First-principles data

Mn3CuAl4 (space group Pmmm, orthorhombic) | DFT (r2SCAN) | B0 100 GPa
Cu2CoSnSe4 (space group I-4) | DFT (r2SCAN) | formation energy relative to the convex hull 0.0 meV per atom | atomisation energy per atom 3.59 eV per atom | mass density 5.70 g cm⁻³ | E_form (SOC) -0.352 eV per atom [experimental value: Cu2CoSnSe4 (tetragonal, I-42m): density = 5.6699 g/cm³ (X-ray density)]
K3Be2PaO6 (space group P-3m1) | DFT (r2SCAN) | in-plane (ab) hole effective mass 2.1 m₀
ZnSb2O6 (space group P-31m, trigonal) | DFT (r2SCAN) | K/G 2.45 | P-wave velocity VP 5.87 km/s | vt 3.02 km/s | average sound velocity 3.38 km/s | characteristic Debye temperature Θ 444 K | κ_min 1.3 W m⁻¹ K⁻¹ [experimental value: ZnSb2O6 (tetragonal trirutile, P42/mnm): Debye temperature = 539 K (ceramic, calorimetric, heat capacity)]
MnCoSn (space group Pmmn, orthorhombic) | DFT (r2SCAN) | magnetization M 0.00 μB/atom [experimental value: MnCoSn (Ni2In type, P63/mmc): saturation moment per atom = 0.7 μB]
O′3-type Na3Co2SbO6 | r²SCAN+U | average partial charge on sodium by Bader partitioning 0.87 e | average partial charge on cobalt by Bader partitioning 1.35 e | average partial charge on antimony by Bader partitioning 2.96 e | average partial charge on oxygen by Bader partitioning -1.38 e
BaNiGa (space group C2/m) | r²SCAN+rVV10 | Ga 4p orbital occupancy per atom 2.7 | occupied Ga 4p band centre relative to EF -2.16 eV
SrMnF5 (space group C2/c) | r²SCAN+U | electron effective mass along the b axis 3.0 m₀